First-principles data

Crystal  Space group  System  Theory  Remark  Result  experiment
ordered Mg<sub>0.5</sub>Cd<sub>0.5</sub>Se  P3m1  neutral vacancy on the Mg sublattice (V<sub>Mg</sub>), 36-atom cell  HSE06  doubtful  M<sub>tot</sub> per cell 2 μB  -
ZrWS2  Pmm2  -  PBE  -  formation energy from the elements -0.73 eV atom⁻¹  -
CdHg<sub>2</sub>SeTe<sub>2</sub>  P3m1  Cl replacing Se (Cl<sub>Se</sub>), 1 in 4  PBE+D3  doubtful: it includes the strain energy of another functional's geometry  substitution energy 0.00 eV  -
HfSiTe<sub>4</sub>  Cmc2<sub>1</sub>  (1 1 0) face, 11.4 Å film  LAK  doubtful: it includes the strain energy of another functional's geometry  E<sub>surf</sub> 0.56 J/m^2  -
ZrSnS<sub>3</sub>Se  P3m1  Sb replacing Sn (Sb<sub>Sn</sub>), 1 in 4  LDA  doubtful: it includes the strain energy of another functional's geometry  substitution energy 0.91 eV  -
MoSi2-type Ti<sub>2</sub>Zn  I4/mmm  -  PBE  -  lattice parameter a 3.007 Å; cell length c 10.83 Å; crystallographic density D<sub>x</sub> 5.465 g/cm3; mean distance to the closest neighbouring atom 2.774 Å; minimum distance between any two atoms 2.774 Å  a = 3.04, c = 10.7 Å (MoSi2 type)
cubic InP  F-43m  -  PBE0@PBE  -  calculated electronic band gap 1.76 eV  band gap = 1.35 eV (sphalerite, at Γ)
SnPtSe<sub>4</sub>  P-3m1  Ga replacing Sn (Ga<sub>Sn</sub>), 1 in 4  r2SCAN  -  D(E) averaged from about 0.4 eV below to about 0.4 eV above E<sub>F</sub> 0.172 states/eV per atom  -
NaAlSi  P4/nmm  -  r2SCAN  -  lattice parameter a 4.105 Å; cell length c 7.308 Å  a = 4.135, c = 7.379 Å (diffraction)
ordered GeS<sub>0.5</sub>Se<sub>0.5</sub>  P2<sub>1</sub>/m  sheet, 1 layer  rev-vdW-DF2  -  calculated electronic band gap 1.31 eV  bulk GeS0.5Se0.5 (alloy, Pnma): band gap = 1.38 eV (polarised absorption and photoreflectance)
NiCuSb2  P-3m1  (11-20) surface, 4.0 Å film  PBEsol  -  E<sub>surf</sub> 0.88 J/m^2  -
BAs  P63/mmc  sheet, 3 layers  r2SCAN  -  calculated electronic band gap 0.28 eV  bulk BAs (cubic, F-43m): band gap = 1.81 eV
Sr<sub>2</sub>PdO<sub>3</sub>  Immm  (0 0 1) face, 12.7 Å film  PBEsol  -  IP 2.86 eV  -
CdIn<sub>2</sub>SnO<sub>6</sub>  P-3m1  Hg replacing In (Hg<sub>In</sub>), 12.5% Hg  HSEsol  -  calculated largest eigenvalue gap in the neighborhood of the Fermi level 0.597 eV; calculated HOMO-LUMO energy gap ΔE<sub>HL</sub> 0.000 eV  -
ordered Ga<sub>0.5</sub>Al<sub>0.5</sub>Sb<sub>0.25</sub>As<sub>0.75</sub>  R3m  (11-20) face, 6.2 Å film  r2SCAN  doubtful: it includes the strain energy of another functional's geometry  E<sub>surf</sub> 0.74 J/m^2  -
ZrNbZn<sub>2</sub>  Amm2  (0 1 0) face, 6.3 Å film  optB88-vdW  -  D(E) averaged from about 0.2 eV below to about 0.2 eV above E<sub>F</sub> 1.113 states/eV per atom  -
wurtzite CdSe  -  Te replacing Se (Te<sub>Se</sub>), 1 in 18  LDA  doubtful: it includes the strain energy of another functional's geometry  substitution energy 0.46 eV  -
TiW<sub>4</sub>  C2/m  -  r2SCAN  doubtful: it includes the strain energy of another functional's geometry  formation energy from the elements -0.05 eV atom⁻¹  -
Pd<sub>3</sub>Au<sub>2</sub>Ag  Amm2  -  PET-OMat-S (machine-learned potential)  -  shear modulus (VRH average) 38.76 GPa; isotropic Young's modulus in the Voigt–Reuss–Hill (VRH) scheme 106.6 GPa; maximum zone-centre phonon frequency ω<sub>max</sub> of the modelled cell 182.2 1/cm  -
Cu3Au-type Ag<sub>3</sub>Au  -  -  MACE-MPA-0 (machine-learned potential)  -  mixing energy relative to Au and Ag in the Fm-3m structure -42.72 meV/atom  -
ordered AlSb<sub>0.75</sub>As<sub>0.25</sub>  P-43m  Ge replacing Sb (Ge<sub>Sb</sub>), 1 in 12  PET-OMAD-S (machine-learned potential)  -  substitution energy 0.67 eV  -
ordered Hf<sub>0.5</sub>Zr<sub>0.5</sub>O<sub>2</sub>  P-4m2  Y replacing Hf (Y<sub>Hf</sub>), 12.5% Y  r2SCAN  -  lattice parameter a 3.615 Å; cell length c 5.196 Å; average nearest-neighbor distance at the 4-coordinate dopant site 2.247 Å; change in average atomic volume 1.054 %  -
RbC<sub>8</sub>  P6/mmm  (10-10) face, 17.1 Å film  PBE  doubtful: it includes the strain energy of another functional's geometry  E<sub>surf</sub> 2.47 J/m^2  -
monoclinic GaTe  C2/m  -  PBE+D3(BJ)  -  lattice parameter a 17.09 Å; b 4.106 Å; cell length c 10.40 Å; crystallographic density D<sub>x</sub> 5.530 g/cm3; mean distance to the closest neighbouring atom 2.560 Å; lattice angle β of the conventional cell 103.2 degrees  a = 17.404, b = 4.077, c = 10.456 Å (on the paper's own axes), density = 5.44 g/cm³ (monoclinic)